{"compound": "In8Bi7P", "space_group": "F-43m", "method": "DFT-PBEsol", "remark": "doubtful; metallic, and in good metals electrons carry most of the heat; the lattice part leaves out scattering by electrons, so may be too high", "mean lattice thermal conductivity at 300 K [W/(m K)]": 1.259, "mean lattice thermal conductivity at 300 K with a single isotope of each element [W/(m K)]": 1.259}
{"compound": "MgPb2S3", "space_group": "Immm", "method": "DFT-PBEsol", "bulk modulus [GPa]": 63}
{"compound": "BaSrScSbO6", "space_group": "F-43m", "method": "DFT-r2SCAN", "density [g/cm³]": 5.992, "mean distance to the nearest neighbour [Å]": 2.173, "lattice constant a [Å]": 8.146, "mean distance from Ba to its 12 nearest neighbours [Å]": 2.881, "mean distance from Sr to its 12 nearest neighbours [Å]": 2.881}
{"compound": "CdPbN2", "space_group": "I-42d", "method": "DFT-r2SCAN", "formation energy [eV per atom]": 0.57}
{"compound": "Pd8B3C", "space_group": "P422", "system": "on the lattice of Co8B3C", "method": "HISS", "calculated band gap [eV]": 0.00}
{"compound": "SrCaBr2", "space_group": "R-3m", "method": "vdW-DF2", "lowest optical phonon at the zone centre (negative if imaginary) [cm⁻¹]": 36.62}
{"compound": "InGa3Al2Sb6", "space_group": "Pmm2", "method": "DFT-r2SCAN", "density [g/cm³]": 5.104, "mean distance to the nearest neighbour [Å]": 2.677, "lattice constant a [Å]": 4.398, "lattice constant b [Å]": 13.20, "lattice constant c [Å]": 6.211, "mean distance from the Sb site to its 4 nearest neighbours [Å]": 2.694}
{"compound": "HfTaCSb", "space_group": "P-6m2", "method": "PET-OMat-S (machine-learned potential)", "remark": "without LO-TO splitting", "highest zone-center phonon frequency [cm⁻¹]": 584}
{"compound": "TiNiGe", "space_group": "P-6m2", "system": "on the lattice of TiIrGe", "method": "MS-B86bl", "remark": "doubtful", "largest spin moment on one atom [μB]": 0.151}
{"compound": "ZrNbFe2", "space_group": "P4/mmm", "method": "DFT-HSE06", "remark": "doubtful; without LO-TO splitting", "highest zone-center phonon frequency [cm⁻¹]": 204}
{"compound": "HfIrGe2", "space_group": "P4/nmm", "method": "DFT-r2SCAN", "formation energy [eV per atom]": -0.54}
{"compound": "GaAl4P5", "space_group": "I-4m2", "method": "DFT (LDA)", "calculated band gap [eV]": 1.40}
{"compound": "WMoSiGe3", "space_group": "Cm", "method": "LAK", "density of states within about 0.2 eV of the Fermi level [states/eV per atom]": 0.096}
{"compound": "SrS2", "space_group": "I4/mcm", "system": "at 1.5 GPa", "method": "HSE12", "volume [Å³ per atom]": 23.2}
{"compound": "Cs2PbSeSO8", "space_group": "R3m", "method": "DFT (LDA)", "remark": "doubtful: it includes the strain energy of another functional's geometry", "energy of mixing from Cs2PbSe2O8 and Cs2PbS2O8 in the R-3m structure [meV/atom]": 3.227}
{"compound": "skippenite (Bi2Se2Te)", "system": "-1.5% biaxial strain in the (0001) plane", "method": "HSE06+D3(BJ)", "remark": "without LO-TO splitting", "highest zone-center phonon frequency [cm⁻¹]": 187, "experimental value": "unstrained Bi2Se2Te (rhombohedral tetradymite-type, R-3m): highest zone-centre phonon = 159 cm⁻¹ (300 K, polarised micro-Raman)"}
{"compound": "KLiCu2Br4", "space_group": "I222", "method": "DFT-r2SCAN", "lowest optical phonon at the zone centre (negative if imaginary) [cm⁻¹]": 35.88, "mean electronic relative permittivity": 3.316, "long-wavelength refractive index (mean over directions)": 1.821}
{"compound": "PbGe4", "space_group": "R3m", "method": "DFT-PBEsol", "bulk modulus [GPa]": 54}
{"compound": "SrP", "space_group": "P-62m", "method": "DFT-HSE06", "calculated smallest direct gap [eV]": 1.850}
{"compound": "Ta2Pb", "space_group": "I4/mmm", "method": "DFT-HSE06", "lowest optical phonon at the zone centre (negative if imaginary) [cm⁻¹]": 122.9}
{"compound": "Zr2B", "space_group": "R-3m", "method": "DFT-r2SCAN", "lattice constant a [Å]": 3.204, "lattice constant c [Å]": 34.46, "density [g/cm³]": 6.283, "mean distance to the nearest neighbour [Å]": 2.504}
{"compound": "γ′-TiCo3", "method": "DFT (LDA)", "volume [Å³ per atom]": 10.9, "experimental value": "volume = 11.80 Å³/atom (diffraction)"}
{"compound": "La2PtO2", "space_group": "I4/mmm", "method": "sX-LDA", "calculated smallest direct gap [eV]": 1.345}
{"compound": "Pb4CGe3", "space_group": "P-4m2", "method": "vdW-DF3-opt2", "calculated band gap [eV]": 0.00}